crystal; space group; system; method; remark; result; measured
Ba2SiVS6; P-3m1; at the lattice parameters of Ba2TiVS6; DFT-LDA; -; density of electronic states g(E) within roughly 0.2 eV on either side of the Fermi level 0.401 states/eV per atom; -
Zr2Hf5N7; C2/m; -; PET-OMAD-S (machine-learned potential); -; min. optical phonon freq. at Γ (imag. as negative) 112.0 cm^-1; -
face-centered cubic cesium; -; -; DFT (PBE); -; c44 4.24 GPa; -
Al3GaIn2N6; Cm; biaxially strained by -0.75% in the (001) plane; HSE06@PBE; -; calculated direct band gap 2.572 eV; -
low quartz (silica); -; biaxially strained by +2.25% in the (0001) plane; Tersoff (force field); -; "E(ε) − E(0) 4.514 meV per atom; average in-plane stress (tensile positive) 2.350 GPa"; -
NbHfO4; Pmmn; 8 GPa; BLYP; doubtful; density of electronic states g(E) within roughly 0.4 eV on either side of the Fermi level 0.531 states/eV per atom; -
Zn5Ag2Mn3; P4/mmm; -; MACE-MPA-0 (machine-learned potential); -; E_form -0.01 eV atom⁻¹; -
Co3NiSi8; Pmmm; +3% uniaxial strain along [001]; DFT (PBE); -; "density of electronic states g(E) within roughly 0.4 eV on either side of the Fermi level 0.280 states/eV per atom; E(ε) − E(0) 6.423 meV per atom; σ (uniaxial, tension positive) 5.355 GPa"; -
Al2Pt3Ti; P-3m1; -; PET-OMat-S (machine-learned potential); -; incompressibility 176 GPa; -
Ge8Si7C; Cm; under uniaxial strain of -2.4% in the [001] direction, other dimensions fixed; DFT (PBE); -; density of electronic states g(E) within roughly 0.4 eV on either side of the Fermi level 0.077 states/eV per atom; -
lonsdaleite (carbon); -; -; DFT (PBE); -; "G_VRH 528.9 GPa; modulus of elasticity (Hill average) 1125 GPa; c11 1185 GPa; c12 90.22 GPa; c13 7.59 GPa"; C (diamond, Fd-3m): shear modulus 534.3 GPa (Brillouin scattering), Young's modulus 1141 GPa (natural diamond)
LiCaCu4; Cmmm; +1.5% biaxial strain in the (100) plane, other dimensions held; DFT (PBE); -; "density of electronic states g(E) within roughly 0.2 eV on either side of the Fermi level 0.399 states/eV per atom; E(ε) − E(0) 2.493 meV per atom; average in-plane stress (tensile positive) 1.682 GPa"; -
GeSi5N8; I-4; biaxially strained by +1.5% in the (100) plane; DFT (PBEsol); -; "E(ε) − E(0) 4.744 meV per atom; average in-plane stress (tensile positive) 5.143 GPa"; -
W3S5Se; -; freestanding sheet, +2.25% uniaxial strain along the shortest lattice vector; BLYP; -; effective mass of electrons 0.32 m₀; -
VGeSi; Fdd2; +1.5% uniaxial strain along [100]; r2SCAN meta-GGA; -; mean atomic volume 13.6 Å^3/atom; -
AlGa3As4; Pmm2; -; SevenNet-l3i5 (machine-learned potential); -; mean atomic volume 23.8 Å^3/atom; -
Pb2SSe; P4/mmm; under uniaxial strain of -1% in the [001] direction; DFT (PBEsol); -; mean atomic volume 26.9 Å^3/atom; -
WMoSe4; -; sheet, +0.75% uniaxial strain in its plane, at right angles to a shortest lattice vector; DFT (PBE); without LO-TO splitting; highest-frequency Γ mode without LO–TO splitting 332 cm^-1; -
cuprous oxide (Cu2O); Pn-3m; -; DFT (PBE); without LO-TO splitting; highest-frequency Γ mode without LO–TO splitting 610 cm^-1; highest zone-centre phonon 605 cm⁻¹ (cuprite, single crystal, infrared reflectance with Kramers-Kronig transformation)
RhEu4Mg; F-43m; -; PBE+U; -; magnetic moment 4.84 μB per atom; -
SnZrSSe3; -; sheet; HSE06 hybrid DFT; -; calculated energy band gap 0.56 eV; -
GaAuTe2; R-3m; 2 GPa; DFT (PBE); -; calculated energy band gap 0.00 eV; -
InSc7N8; C2/m; -; DFT (PBE); -; E_form -1.62 eV atom⁻¹; -
AuInS3; Cc; on the lattice of AuGaS3; PBE+D3(BJ); doubtful: the gap is so narrow that the bands may be crossed or inverted; calculated energy band gap 0.03 eV; -
GaBiO3; Pm-3m; -; optB88-vdW; -; effective mass of electrons 0.20 m₀; -
AlInSb2; Cm; under uniaxial strain of -1% in the [001] direction; DFT (PBE); -; effective mass of electrons 0.07 m₀; -
SnSSe; Cm; under uniaxial strain of +1% in the [010] direction; PBE+D3(BJ); -; effective mass of electrons 0.32 m₀; -
Sb2RuCoO6; P4mm; -; rev-vdW-DF2; -; "density of electronic states g(E) within roughly 0.2 eV on either side of the Fermi level 0.603 states/eV per atom; DOS spin polarization near E_F -39.47 %; highest spin magnetic moment among all atomic sites 2.538 μB"; -
w-BN; P63mc; -2.4% uniaxial strain along [11-20]; DFT (PBE); -; mean atomic volume 5.8 Å^3/atom; unstrained BN (F-43m): volume 5.91 Å³/atom (diffraction)
BaPbZr2O6; P4/mmm; +1% biaxial strain in the (001) plane; GW (G0W0 from PBE); -; calculated direct band gap 4.101 eV; -
BST50 (BaSrTi2O6); Fm-3m; under uniaxial strain of +1.5% in the [111] direction, other dimensions fixed; PET-OMat-S (machine-learned potential); -; "E(ε) − E(0) 2.786 meV per atom; σ (uniaxial, tension positive) 4.586 GPa"; -
zinc silicon nitride (ZnSiN2); P-6m2; -; MACE-MPA-0 (machine-learned potential); doubtful: it includes the strain energy of another functional's geometry; E_form 0.31 eV atom⁻¹; -